Calculated properties

We ran PBEsol on CoGe [No. 166] and found that its cell volume per atom is 12.3 A^3/atom.
We ran PBEsol on NaYZr2O6 [P4/mmm] (at 4 GPa) and found that its cell volume per atom is 13.1 A^3/atom.
When MoAs [No. 194] is calculated with PBE, the cell volume per atom is 16.4 A^3/atom.
We ran PET-OMAD-S (machine-learned potential) on V3In3N8 [No. 6] ((001) in-plane biaxial strain of +3.6%) and found that its cell volume per atom is 14.8 A^3/atom.
Experimentally, ZnPd (P4/mmm) has a volume of 14.06 Å³/atom (diffraction). We ran r2SCAN on L10 ZnPd and found that its cell volume per atom is 14.0 A^3/atom.
In experiments on unstrained Lu8Te (P-62m), the volume is 28.74 Å³/atom (diffraction). We ran PBE on Lu8Te [No. 189] (-2% [11-20] uniaxial strain) and found that its cell volume per atom is 28.4 A^3/atom.
When Mo7ZrSi8 [No. 47] is calculated with MACE-MPA-0 (machine-learned potential) (remark: doubtful: it relaxed to a cell whose proportions differ from the given one's by over 8%), the cell volume per atom is 14.6 A^3/atom.
We ran LDA on CsCaBr3 [P63/mmc] and found that its cell volume per atom is 33.8 A^3/atom.
As measured, SnZnAs2 (I-42d) has a volume of 25.04 Å³/atom (diffraction). We ran PBEsol+D3(BJ) on SnZnAs2 [No. 160] and found that its cell volume per atom is 24.1 A^3/atom.
Experimentally, In9Co2K (P6/mmm) at ambient pressure has a volume of 23.63 Å³/atom (293 K, diffraction). We ran PET-MAD-S 1.6 (machine-learned potential) on In9Co2K [No. 191] (under 0.5 GPa pressure) and found that its cell volume per atom is 23.2 A^3/atom.
We ran PET-OMat-S (machine-learned potential) on ordered W0.5Mo0.5 [No. 40] (+2.4% [010] uniaxial strain) and found that its cell volume per atom is 16.4 A^3/atom.
We ran SevenNet-0+D3(BJ) (machine-learned potential) on PbCaF4 [No. 129] and found that its cell volume per atom is 15.6 A^3/atom.